Simulation summary

[DFT-PBE] VW3CN3 (P3m1), on the lattice of NbW3CN3: N(E) within ~0.2 eV of EF = 0.484 states/eV per atom
[PBE+D3(BJ)] trigonal Ag2ZnSiSe4 (P-3m1): N(E) within ~0.2 eV of EF = 0.419 states/eV per atom
[DFT-PBEsol] In2NP (P3m1), -0.8% uniaxial strain along [1-100]: N(E) within ~0.2 eV of EF = 0.126 states/eV per atom, ΔE vs. the undeformed cell = 0.352 meV atom⁻¹, uniaxial stress (+ tensile, − compressive) = -0.641 GPa
[DFT-PBE] Hf3Zr2C5 (C2/m), +1.6% uniaxial strain along [001]: N(E) within ~0.2 eV of EF = 0.146 states/eV per atom, ΔE vs. the undeformed cell = 3.962 meV atom⁻¹, uniaxial stress (+ tensile, − compressive) = 6.327 GPa
[DFT-r2SCAN] B1 vanadium monocarbide: N(E) within ~0.2 eV of EF = 0.540 states/eV per atom, avg. Fermi velocity vF = 4.869 10⁵ m/s
[DFT-r2SCAN] TiTe2, sheet: N(E) within ~0.2 eV of EF = 0.424 states/eV per atom
[r²SCAN+D3(BJ)] Na (Im-3m), at 6 GPa: N(E) within ~0.2 eV of EF = 0.358 states/eV per atom, avg. Fermi velocity vF = 12.09 10⁵ m/s, directionally averaged bare plasma frequency = 7.248 eV, (ρλ)_avg over directions = 10.99 10⁻¹⁶ Ω m²; vs lab value: Na (Im-3m) at ambient pressure: plasma energy 5.7 eV (by fitting optical data)
[DFT-PBEsol] cubic Co (cobalt) (Fm-3m): N(E) within ~0.2 eV of EF = 1.144 states/eV per atom, avg. Fermi velocity vF = 3.726 10⁵ m/s, spin polarization ratio near the Fermi energy = -73.57 %, GH = 118.6 GPa, Hill-averaged Young's modulus = 307.2 GPa, elastic constant C11 = 343.5 GPa; vs lab value: Young's modulus 199.7 GPa (β (fcc), 298 K), C11 225 GPa (298 K); Co (P63/mmc): shear modulus 80 GPa (298 K)
[DFT-r2SCAN] antiperovskite tetramanganese nitride (Pm-3m): N(E) within ~0.2 eV of EF = 0.848 states/eV per atom, spin polarization ratio near the Fermi energy = -65.93 %, maximum local spin moment = 3.901 μ_B; vs lab value: ordered moment 3.9 μB (for Mn, corner Mn site)
[revTPSS] hexagonal CoCu (P-6m2): N(E) within ~0.2 eV of EF = 0.737 states/eV per atom, avg. Fermi velocity vF = 4.101 10⁵ m/s, spin polarization ratio near the Fermi energy = -55.96 %, maximum local spin moment = 1.601 μ_B
[DFT-PBE] monoclinic Fe2CoPd (P2/m): N(E) within ~0.2 eV of EF = 0.970 states/eV per atom, avg. Fermi velocity vF = 2.761 10⁵ m/s, spin polarization ratio near the Fermi energy = -70.28 %, maximum local spin moment = 2.727 μ_B
[DFT-r2SCAN] α-molybdenum disilicide (I4/mmm): N(E) within ~0.2 eV of EF = 0.071 states/eV per atom